1. Ca6SiO8 (Fm-3m): r²SCAN energy of formation -3.1 eV/atom
2. ordered Cd0.2Zn0.8Te0.8S0.2 (Imm2): r²SCAN+rVV10 energy of formation -0.6 eV/atom
3. Na2Se2O7 (P-1): r²SCAN energy of formation -1.2 eV/atom; vs lab value: Na2Se2O7 (phase not stated): formation enthalpy = -1322 kJ/mol (single crystal, 298.15 K, calorimetry)
4. ilmenite-type CoTiO3: r²SCAN+U energy of formation -2.5 eV/atom; vs lab value: formation enthalpy = -1208 kJ/mol (298 K, Kubaschewski's thermochemical tables)
5. Sr3Co2O6 (C2/c): r²SCAN+U energy of formation -2.3 eV/atom
6. Mn4H7 (P-43m): r²SCAN+rVV10 energy of formation -0.1 eV/atom
7. Ti3Al2O (P4_132): r²SCAN energy of formation -1.3 eV/atom
8. GdV2O4 (I4_1/amd): r²SCAN energy of formation -2.9 eV/atom
9. Ca2Au6Si (Fm-3m): r²SCAN energy of formation -0.5 eV/atom
10. ordered Tl3Te1.5S0.5 (C2/m): r²SCAN+rVV10 energy of formation -0.3 eV/atom
11. Cu3Ga3Te4Se2 (C2): r²SCAN+rVV10 energy of formation -0.4 eV/atom
12. TbPd2Cu3 (P6/mmm): r²SCAN energy of formation -0.5 eV/atom
13. Sm4Ag3Zn (P4/mmm): r²SCAN energy of formation -0.3 eV/atom
14. BiU2N2 (I4/mmm): r²SCAN energy of formation -1.4 eV/atom
15. Mg2Ga5 (I4/mmm): r²SCAN energy of formation -0.1 eV/atom; vs lab value: formation enthalpy = -69.3 kJ/mol, or -0.1026 eV/atom (referred to solid Mg and solid Ga)
16. Sc6As5Se (C2/m): r²SCAN energy of formation -1.7 eV/atom